Simulation summary

compound	space group	case	experimental value	method	remark	result
rhombohedral BiTaLi2Se6	No. 148	-	-	DFT-LDA	doubtful	density of states within about 0.2 eV of the Fermi level 0.704 states/eV per atom
monoclinic AuV2	No. 12	-	-	DFT (r2SCAN)	-	elastic Debye temperature 316.6 K
LiAg2SbCl6	R3	-	-	SCAN	-	computed band gap 3.2 eV
trigonal In8N3As4Sb	No. 156	-	-	MACE-MPA-0 (machine-learned potential)	-	energy of formation 0.1 eV per atom
ZrTaSTe3	P3m1	-1.5% biaxial strain in the (0001) plane	-	r²SCAN+rVV10	-	density of states within about 0.2 eV of the Fermi level 0.600 states/eV per atom
La8Pd2Se2S3O	C2/m	at 3 GPa	-	DFT (PBEsol)	-	computed band gap 0.0 eV
monoclinic MoSr3O6	No. 12	at 5 GPa	-	hybrid DFT (HSE06)	-	computed smallest direct gap 3.953 eV; median energy of the optical transitions 9.521 eV
cubic PtRhScLi	No. 216	on the lattice of MgScRhPt	-	PET-MAD-S 1.6 (machine-learned potential)	-	bulk modulus 87 GPa
monoclinic C4H8N2O4	No. 12	at 8 GPa	C4H8N2O4 (C2/m) at ambient pressure: volume 9.35 Å³/atom (diffraction)	r²SCAN+D3(BJ)	-	volume 7 Å³ per atom
monoclinic Ga8LaSr	No. 12	+1.5% biaxial strain in the (001) plane, other dimensions held	-	DFT (r2SCAN)	-	density of states within about 0.2 eV of the Fermi level 0.279 states/eV per atom
orthorhombic C6H2Br2N2O	No. 19	at 2 GPa	-	rev-vdW-DF2	-	computed smallest direct gap 1.920 eV
Rb2PtF6	P-3m1	-	-	SCAN	doubtful	hole mass (harmonic mean over directions) 5.849 m_e
bcc Cu	-	-	Cu (Fm-3m): volume 11.81 Å³/atom (diffraction)	DFT (PBEsol)	-	volume 11 Å³ per atom
orthorhombic PdWV6	No. 69	-	-	DFT (r2SCAN)	-	volume 14 Å³ per atom
cubic ordered Cd0.5Zn0.5Pd	No. 225	-	-	MACE-MPA-0 (machine-learned potential)	-	lowest optical phonon at the zone centre (negative if imaginary) 114.1 cm⁻¹
monoclinic HfGe2Si3N8	No. 9	-	-	DFT (r2SCAN)	-	mean electron mass 0.42 electron masses
CuAlTe2	I-42d	-0.8% uniaxial strain along [100]	unstrained CuAlTe2 (chalcopyrite, I-42d): a = 5.976, c = 11.8 Å (298 K), density 5.5 g/cm³	hybrid DFT (HSE06)	-	lattice constant c 12.05 Å; density 5.204 g/cm³; mean distance to the nearest neighbour 2.609 Å; shortest distance from Cu to its first shell of neighbours 2.602 Å; longest distance from Cu to its first shell of neighbours 2.603 Å; mean transverse strain 0.350 %
InTe	Fm-3m	+2% uniaxial strain along [110]	unstrained InTe (tetragonal, I4/mcm): density 6.29 g/cm³	DFT (r2SCAN)	-	density 6.613 g/cm³; mean distance to the nearest neighbour 3.094 Å; shortest distance from Te to its first shell of neighbours 3.094 Å; longest distance from Te to its first shell of neighbours 3.137 Å; mean transverse strain -0.680 %
orthorhombic MgCa2O3	No. 71	-	-	hybrid DFT (HSE06)	-	volume 12 Å³ per atom
hexagonal PtIr9	No. 187	-	-	MACE-MPA-0 (machine-learned potential)	-	shear modulus (Hill average) 135.4 GPa; Young's modulus (Hill average) 361.5 GPa; elastic constant C11 650.9 GPa; elastic constant C12 275.4 GPa; elastic constant C13 243.1 GPa; elastic constant C33 499.6 GPa
monoclinic ordered MgSiSb0.5P0.5As	No. 5	-	-	DFT (r2SCAN)	-	hole mass (harmonic mean over directions) 0.271 m_e
trigonal LuLaO3	No. 156	+0.8% biaxial strain in the (11-20) plane	LuLaO3 (Pnma): optical gap 5.6 eV (at an unstated temperature, on a single crystal)	HSE06@PBE	-	computed band gap 5.9 eV
tetragonal Al4PdSc5	No. 123	-	-	PET-OMat-S (machine-learned potential)	-	lowest optical phonon at the zone centre (negative if imaginary) 71.94 cm⁻¹
tetragonal NiTaGe	No. 129	-	-	optB88-vdW	-	density of states within about 0.2 eV of the Fermi level 0.802 states/eV per atom